Calculated properties

We ran hybrid DFT (HSE06) on 1T-stannic sulfide and found that its theoretical minimum direct energy gap is 2.760 eV. In experiments on it, the smallest direct gap is 2.88 eV (optical measurement).
We ran SevenNet-l3i5 (machine-learned potential) on V3Al in Pm-3n (+0.5% biaxial strain in the (001) plane) and found that its volume per atom is 13.7 Å^3/atom.
When niobium(V) iodide in P-1, #2 (at 8 GPa) is calculated with HSE12, the theoretical bandgap energy is 0.81 eV. Measurements on NbI5 (phase not stated) at ambient pressure find a band gap of 1.0 eV.
When Sr<sub>4</sub>Mg<sub>5</sub>La in P4/mmm, #123 is calculated with DFT (r2SCAN), the volume per atom is 35.7 Å^3/atom.
When AgCu<sub>2</sub>Sn<sub>4</sub> in C2/m, #12 is calculated with DFT (PBEsol), the E<sub>f</sub> is -0.01 eV atom⁻¹.
When elemental sulfur in P4<sub>2</sub>/mnm, #136 (at 4 GPa) is calculated with HSE06+D3(BJ), the theoretical bandgap energy is 0.00 eV. When S (Fddd) at ambient pressure is measured, the band gap is 2.5 eV.
When hafnium dioxide in Pbcn, #60 (under uniaxial strain of -1.5% in the [001] direction) is calculated with hybrid DFT (HSE06) (remark: doubtful), the hole effective mass (harmonic mean over directions) is 2.556 m_0.
We ran LAK on Pb<sub>4</sub>GeSe<sub>4</sub>Te in R3m, #160 and found that its conduction-band effective mass is 0.17 m_0.
When TiVPd<sub>10</sub> in C2/m, #12 is calculated with PET-OMat-S (machine-learned potential), the wavenumber of the lowest-lying optical phonon at the Brillouin zone centre (negative if imaginary) is 62.58 1/cm.
When Ga<sub>4</sub>Al<sub>2</sub>NSb<sub>5</sub> in Pm, #6 is calculated with MACE-MPA-0 (machine-learned potential), the volume per atom is 26.6 Å^3/atom.
We ran DFT (r2SCAN) on Ga<sub>2</sub>CS in P-4m2, #115 and found that its theoretical bandgap energy is 0.71 eV.
We ran PBEsol+D3(BJ) on KLiTlSb in R3m and found that its VRH shear modulus G is 11.12 GPa, its Young's modulus E in the Hill approximation is 28.63 GPa, its C11 is 45.53 GPa, its C12 is 19.02 GPa, its C13 is 16.60 GPa and its C33 is 22.23 GPa.
When ZnIn2GeO6 in P-3m1 is calculated with SevenNet-l3i5+D3(BJ) (machine-learned potential), the E<sub>f</sub> is -1.28 eV atom⁻¹.
When Mn<sub>5</sub>Ni in Amm2, #38 is calculated with MEAM (force field), the VRH shear modulus G is 43.88 GPa, the Young's modulus E in the Hill approximation is 119.3 GPa, the Poisson's ratio (Hill) is 0.360, the speed of sound (longitudinal, polycrystalline) is 5.155 km/s, the polycrystalline transverse sound velocity is 2.412 km/s and the Debye temperature from elastic constants is 350.9 K.
We ran WC on Ba<sub>2</sub>Au<sub>3</sub>Se<sub>2</sub>Te<sub>2</sub> in I4/mmm, #139 and found that its density of states N(E) averaged over approximately E<sub>F</sub> ± 0.2 eV is 0.219 states/eV per atom.
When Mg<sub>2</sub>AuInS<sub>4</sub> in I-42m, #121 ((001) plane strained biaxially by +3%, remaining dimensions unchanged) is calculated with hybrid DFT (HSE06), the mean nearest-neighbour (NN) spacing is 2.514 Å, the d<sub>min</sub>(In–first shell) is 2.501 Å and the longest In–X distance (X = first-shell neighbor) is 2.501 Å.